Simulation summary

1. Y5LaAsP5 (P1): r2SCAN volume per atom 24.0 A^3/atom
2. Ni3Pt (11-20) (R-3m), 6.5 Å thin film: r2SCAN net spin moment 0.72 μ_B/atom
3. δ-Pd2Al3 (P-3m1), Sn substituting for Pd, 1 in 18: AM05 electronic DOS in a window of about ±0.4 eV centered on the Fermi energy 0.222 states/eV per atom
4. SnGa2Y5 (Fmmm), neutral yttrium vacancy (14-fold site), 32-atom cell, chemical potentials of the pure elements: r2SCAN defect formation energy 1.42 eV
5. ScBa2AsO6 (Fm-3m), fluorine on the oxygen site, substituted fraction x = 1/24: DD-r2SCANH (remark: doubtful) computed widest gap in the density of states around EF 1.781 eV
6. MgLaSn (P4/nmm): MACE-MPA-0 (machine-learned potential) formation energy per atom -0.59 eV/atom
7. AgCuSb2S4 (Pmn2_1): LAK (remark: doubtful: it includes the strain energy of another functional's geometry) alloy formation enthalpy from the Pnma parent compounds CuSbS2 and AgSbS2 6.570 meV atom⁻¹
8. Li2TlAsS4 (I-42m), (100) surface, 16.5 Å film: HSE06 avg. NN distance rNN 2.369 Å, film thickness t from the outermost nuclear positions 15.65 Å, minimum interatomic distance 2.138 Å
9. cubic NbBaO3, zinc on the niobium site, substituted fraction x = 1/8: r2SCAN-L (remark: doubtful) electronic DOS in a window of about ±0.4 eV centered on the Fermi energy 0.293 states/eV per atom
10. MnRh6Al5 (Cmmm): MACE-MPA-0 (machine-learned potential) isotropic shear modulus μ (Hill approximation) 102.0 GPa, modulus of elasticity (Hill average) 261.6 GPa, Poisson's ratio (Voigt–Reuss–Hill average) 0.283, longitudinal sound velocity vl (polycrystalline) 6.420 km/s, S-wave velocity of the polycrystalline material 3.531 km/s, Debye temperature from elastic constants 490.1 K
11. SnVS2Se2 (Pm), bismuth on the tin site (next to 1 S and 5 Se), 12.5% Bi substitution: PBEsol+DMFT (remark: doubtful: the cells may differ in a second way, such as a distortion that only some of them made, so their differences needn't come from the stated change) max. long-lived d moment (PM state) 1.142 μB, largest unscreened (instantaneous) d-shell local moment 2.049 μB
12. MnCu2GeSe4 (Pmn2_1): B1WC computed widest gap in the density of states around EF 0.987 eV, computed gap between the highest occupied and lowest unoccupied levels 0.987 eV, largest single-site spin moment (m_max) 4.393 μB [measured: band gap 1.48 eV]
13. ordered Hf0.5Zr0.5S1.75Se0.25 (Cm), sheet, number of layers: 1: r2SCAN+D3(BJ) ionization potential (IP) 6.50 eV
14. Au2Ho (100) (I4/mmm), 3.7 Å thin film: PBEsol+SOC largest single-site spin moment (m_max) 3.343 μB, maximum absolute m_orb over all atomic sites 3.733 μB
15. Ba5Ag2Sn (Fmmm), neutral Sn vacancy, 32-atom cell, from the pure elements: r2SCAN defect formation energy 2.38 eV
16. Pd9Sn2Pb (P-3m1): LDA electronic DOS in a window of about ±0.4 eV centered on the Fermi energy 0.436 states/eV per atom, alloy formation enthalpy from the Pm-3m parent compounds Pd3Sn and Pd3Pb 2.082 meV atom⁻¹
17. Al2In4P3As3 (P3m1), lead on the aluminum site (site 1 of 2), substituted fraction x = 1/8: r2SCAN a 4.174 Å, lattice constant c 20.41 Å, mean dopant–neighbour distance over the 4 closest atoms 2.765 Å, volume change per atom 1.808 %
18. MgMnPd14 (P4/mmm), neutral Pd vacancy (site 5 of 5), 32-atom cell: r2SCAN+rVV10 electronic DOS in a window of about ±0.4 eV centered on the Fermi energy 1.066 states/eV per atom, degree of spin polarisation around EF -11.13 %, largest single-site spin moment (m_max) 4.302 μB
19. Zn6Au3Ca2 (P31m), neutral gold vacancy, supercell of 33 atoms: PBEsol electronic DOS in a window of about ±0.4 eV centered on the Fermi energy 0.421 states/eV per atom
20. AuFrCl3 (I4/mmm), sulfur on the chlorine site (site 1 of 2), substituted fraction x = 1/24: M08-HX (remark: doubtful) computed widest gap in the density of states around EF 4.251 eV, computed gap between the highest occupied and lowest unoccupied levels 4.251 eV
21. ordered Mg0.25Zn0.75S0.25Se0.75 (010) (Cm), 4.0 Å thin film: r2SCAN ionization potential (IP) 6.41 eV
22. CrScNa2O4 (P2/m): PBEsol largest single-site spin moment (m_max) 2.525 μB
23. AuAg3Se2 (I4_132): PBEsol formation energy per atom -0.05 eV/atom [measured: formation enthalpy -77.17 kJ/mol (powder, 298.15 K, EMF of solid-state galvanic cells)]
24. Nb3CN2 (Immm): PET-OMat-S (machine-learned potential) (remark: without LO-TO splitting) top zone-centre optical mode 704 cm⁻¹